{"compound": "K3NaTe4O10", "space_group": "Pm", "method": "GGA-PBEsol", "mean atomic volume [Å³/atom]": 21.0}
{"compound": "AlZnCsF6", "space_group": "P312", "method": "DFT-LDA", "mean atomic volume [Å³/atom]": 16.0}
{"compound": "Nb4GePN2", "space_group": "P-6m2", "method": "HSE", "mean atomic volume [Å³/atom]": 13.5}
{"compound": "VCu2NaSe4", "space_group": "P-42m", "method": "PET-MAD-S 1.6 (machine-learned potential)", "mean atomic volume [Å³/atom]": 27.4}
{"compound": "Zr3InB", "space_group": "Pm-3m", "method": "r²SCAN", "mean atomic volume [Å³/atom]": 20.2}
{"compound": "Al4GaN5", "space_group": "I4/m", "system": "pressure: 8 GPa", "method": "PET-OMat-S+D3(BJ) (machine-learned potential)", "mean atomic volume [Å³/atom]": 8.2}
{"compound": "AlTlPAs", "space_group": "P3m1", "method": "WC", "mean atomic volume [Å³/atom]": 25.4}
{"compound": "TiS2", "space_group": "Pca21", "method": "rMS-RPBEl", "mean atomic volume [Å³/atom]": 17.7, "measured": "TiS2 (C2/m): volume = 39.12 Å³/atom (diffraction)"}
{"compound": "AlIn3P2As2", "space_group": "C2", "method": "HSE", "mean atomic volume [Å³/atom]": 25.5}
{"compound": "In3AlSbAs3", "space_group": "Pmm2", "system": "at 2 GPa", "method": "GGA-PBEsol", "mean atomic volume [Å³/atom]": 27.4}
{"compound": "Ag2PbSe2", "space_group": "I4/mmm", "method": "MS2", "mean atomic volume [Å³/atom]": 22.4}
{"compound": "CdPb4Te3Se2", "space_group": "C2/m", "method": "PET-MAD-S 1.6 (machine-learned potential)", "mean atomic volume [Å³/atom]": 31.7}
{"compound": "CaMgPH", "space_group": "R-3m", "system": "+1% biaxial strain in the (11-20) plane", "method": "MACE-MPA-0 (machine-learned potential)", "mean atomic volume [Å³/atom]": 18.9}
{"compound": "OsVLiSi", "space_group": "F-43m", "method": "r²SCAN", "mean atomic volume [Å³/atom]": 12.5}
{"compound": "Al2B4N5P", "space_group": "R3", "method": "DFT-LDA", "mean atomic volume [Å³/atom]": 8.6}
{"compound": "Al2CS", "space_group": "P-4m2", "method": "GGA-PBEsol", "mean atomic volume [Å³/atom]": 15.2}